First-principles data

indium antimonide InSb, (1 1 0) facet, 11.4 Å film by LDA → IP 4.71 eV [experiment: ionisation energy 4.77 eV (single crystal, (110) face, photoelectric threshold)]
rhombohedral GeBi₂Te₄ (R3̄m, rhombohedral), nanosheet, 1 layer by HSE → IP 5.52 eV
CuPt-ordered InP₀.₅As₀.₅, (112̄0) facet, 10.6 Å film by PBE+D4 → IP 4.98 eV
orthorhombic CrSBr (Pmmn, orthorhombic), nanosheet, 2 layers by SCAN → IP 6.51 eV
molybdenum tungsten telluride MoW₂Te₆, nanosheet by HSE → IP 5.06 eV
BAs, Si substituting for B in a sheet, 1 in 16 by HSEsol (remark: doubtful: the step to a band edge, which was taken from another method's bands, may not hold here) → IP 5.39 eV
brookite TiO₂, (0 1 0) facet, 13.9 Å film by HSE → IP 8.79 eV [experiment: TiO2 (anatase, I41/amd): ionisation energy 7.3 eV (valence band maximum relative to vacuum)]
hexagonal Li3Sb (P63/mmc), (0001) surface, 8.3 Å film by PBE0@PBE → IP 3.84 eV [experiment: Li3Sb (α, Na3As type, P63/mmc): ionisation energy 3.9 eV (photoemissive threshold)]
Ta2O5 (Cmmm), (010) surface, 19.5 Å film by GGA-PBEsol → IP 5.65 eV
orthorhombic tridymite (SiO₂) (C222₁, orthorhombic), (1 1 0) facet, 13.1 Å film by GGA-PBEsol → IP 6.97 eV [experiment: SiO2 (amorphous): ionisation energy 9.4 eV]
orthorhombic CsPbBr₃ (Pnma, orthorhombic), (0 1 0) facet, 9.1 Å film by HSE → IP 6.54 eV [experiment: CsPbBr3 (perovskite, Pnma): ionisation energy 5.5 eV (film, ultraviolet photoelectron spectroscopy)]
InBP2 (R3m), (11-20) surface, 5.4 Å film by LDA → IP 4.51 eV
VCrBr₅Cl, nanosheet by MS2 (remark: doubtful) → IP 6.49 eV
rhombohedral ordered AlP₀.₅As₀.₅ (R3m, rhombohedral), (112̄0) facet, 9.9 Å film by HSE06@PBE → IP 5.90 eV
MgAl2N2 (R-3m), (11-20) surface, 6.1 Å film by HSE → IP 4.32 eV
ordered Sb₂Se₁.₅Te₁.₅, nanosheet by GGA-PBE (remark: doubtful) → IP 4.99 eV